Computed values

Within r2SCAN+rVV10, triclinic Pt$_{2}$S$_{2}$ClF$_{3}$ in P1, no. 1 is found to have a formation enthalpy of -1.00 eV/atom.
Within DFT-HSE06, hexagonal magnesium carbodiimide in P6$_{3}$/mmc, no. 194 (external pressure of 3 GPa) is found to have a calculated E$_{g}$ of 4.90 eV.
Sc2InGaN4 in R3m was studied in DFT-PBEsol, where its formation enthalpy equals -1.00 eV/atom.
Within SevenNet-0 (machine-learned potential), trigonal CrTiAs$_{2}$ in P$\bar{3}$m1, no. 164 is found to have an average volume per atom of 17.0 Å³ per atom.
Within GFN1-xTB (tight binding), trigonal SnSi$_{5}$C$_{6}$ in P3m1, no. 156 is found to have a direction-averaged hole mass m$_{h}$ (harmonic mean) of 1.193 m_0, an isotropic shear modulus μ (Hill approximation) of 124.3 GPa, a VRH-averaged elastic modulus E of 309.1 GPa, a C$_{11}$ of 397.9 GPa and a C$_{12}$ of 129.0 GPa.
Within DFT-PBEsol, tetragonal MoAu$_{8}$ in I4/mmm, no. 139 is found to have a transverse sound velocity v$_{t}$ of the polycrystalline aggregate of 1.072 km s⁻¹ and a Debye temperature (elastic) of 141.5 K.
Within DFT-r2SCAN, trigonal GaIn$_{3}$As$_{4}$ in P$\bar{3}$m1, no. 164 ([1$\bar{1}$00]–[0001] shear strain: +4.5%) is found to have a lowest zone-center optical phonon frequency (negative if imaginary) of 32.37 cm^-1.
tetragonal HfTiZrSn in P4mm, no. 99 (keeping the HfTiNbSn lattice) was studied in SOGGA, where its near-Fermi-level density of states (DOS, window half-width ≈ 0.2 eV) equals 1.194 states/eV per atom and its mean Fermi velocity ⟨v$_{F}$⟩ equals 2.625 10⁵ m/s.
Al5PAs4 in I-4m2 was studied in DFT-PBEsol, where its formation enthalpy equals -0.46 eV/atom.
orthorhombic Zn$_{3}$RhGa$_{2}$ in Immm, no. 71 was studied in MACE-MPA-0 (machine-learned potential), where its bulk elastic modulus equals 75 GPa.
Within DFT-r2SCAN, orthorhombic K$_{4}$BrCl$_{3}$ in Imm2, no. 44 is found to have a crystal density of 1.772 g/cm³, an average nearest-neighbour interatomic distance of 3.104 Å, a lattice constant a of 5.405 Å, a b-axis lattice constant of 12.64 Å, a cell length c of 9.400 Å and a mean Cl–neighbor distance (5 nearest neighbors) of 3.123 Å.
Within rVV10, monoclinic H$_{4}$SnAs$_{2}$F$_{2}$ in C2/m, no. 12 is found to have a formation enthalpy of -0.55 eV/atom.
Within DFT-r2SCAN, tetragonal lanthanum oxyselenide in I4/mmm, no. 139 ((001)-plane biaxial strain: +1%, cell clamped out of plane) is found to have an average nearest-neighbour interatomic distance of 2.594 Å, a shortest center-to-vertex distance in the Se coordination polyhedron of 3.478 Å and a longest Se bond length in the first coordination shell of 4.419 Å.
Ba1 Ni1 O2 in Cmcm, orthorhombic (+1.2% shear strain between [001] and [010]) was studied in DFT-PBEsol, where its E(ε) − E(0) equals 0.148 meV per atom and its shear stress τ equals 0.259 GPa.
Within DFT-PBEsol, tetragonal HfNbCu in P4/nmm, no. 129 is found to have an electrical resistivity at 300 K of 23.3 μΩ cm.
Within DFT-PBEsol, monoclinic Ba$_{3}$SrSi$_{2}$S$_{8}$ in C2, no. 5 is found to have a formation enthalpy of -1.64 eV/atom.
Within WC, scheelite-type barium tungsten oxide is found to have a calculated min. direct gap of 4.584 eV.
orthorhombic Hf$_{3}$TiCN$_{3}$ in Amm2, no. 38 was studied in r2SCAN+D3(BJ)-ATM, where its formation enthalpy equals -1.77 eV/atom.
monoclinic TaNO in C2/m, no. 12 (biaxially strained by -2.4% in the (100) plane) was studied in DFT-HSE06, where its calculated min. direct gap equals 3.531 eV. In experiments on unstrained TaNO (C2/m), the smallest direct gap is 2.59 eV (powder, optical).
Within DFT-HSE06, monoclinic Cs$_{2}$KAc$_{3}$Te$_{6}$ in C2/m, no. 12 is found to have a calculated E$_{g}$ of 2.58 eV.
Within DFT-PBEsol, In2SnPb in F222 is found to have an average volume per atom of 27.1 Å³ per atom.
Within DFT-r2SCAN, InGa3N4 in Amm2 (+2% biaxial strain in the (001) plane, other dimensions held) is found to have an E(ε) − E(0) of 11.20 meV per atom and a mean in-plane stress σ$_{∥}$ (positive = tensile) of 7.122 GPa.
orthorhombic TiNbCu$_{4}$Al$_{2}$ in Pmm2, no. 25 was studied in DFT-PBEsol, where its near-Fermi-level density of states (DOS, window half-width ≈ 0.2 eV) equals 0.729 states/eV per atom, its isotropic shear modulus μ (Hill approximation) equals 66.39 GPa, its VRH-averaged elastic modulus E equals 173.2 GPa, its ν (Hill average) equals 0.305, its v$_{L}$ (polycrystal) equals 5.896 km s⁻¹ and its transverse sound velocity v$_{t}$ of the polycrystalline aggregate equals 3.125 km s⁻¹.
Within DFT-HSE06, orthorhombic InGa$_{3}$As$_{2}$P$_{2}$ in Amm2, no. 38 (remark: doubtful: it includes the strain energy of another functional's geometry) is found to have a formation enthalpy of -0.42 eV/atom.
Ga5As4Sb in I-4 was studied in DFT-PBEsol, where its average volume per atom equals 23.7 Å³ per atom.
Within MACE-MPA-0 (machine-learned potential), orthorhombic dicobalt carbide in Pnnm, no. 58 (ε_[100] = -1.2%, uniaxial) is found to have a lowest zone-center optical phonon frequency (negative if imaginary) of 92.13 cm^-1.
Within DFT-HSE06, Rb2NaCaF6 in Fm-3m is found to have a lowest zone-center optical phonon frequency (negative if imaginary) of -37.84 cm^-1.
Within vdW-DF3-opt1, La2ZnGa3Al4 in P-4m2 is found to have a formation enthalpy of -0.48 eV/atom.
In2GaPSb2 in Cm was studied in PET-OMat-S (machine-learned potential), where its average volume per atom equals 30.7 Å³ per atom.
wurtzite boron monoarsenide was studied in DFT-r2SCAN, where its calculated E$_{g}$ equals 1.32 eV. Experiment gives BAs (cubic (zinc blende), F-43m) a band gap of 1.82 eV (single crystal, 300 K, UV-visible absorption).
Within TM, tetragonal LaYO$_{2}$Te in I4mm, no. 107 is found to have an average volume per atom of 20.4 Å³ per atom.
Within DFT-HSE06, trigonal BaMg$_{2}$N$_{2}$ in P$\bar{3}$m1, no. 164 is found to have an average volume per atom of 15.6 Å³ per atom.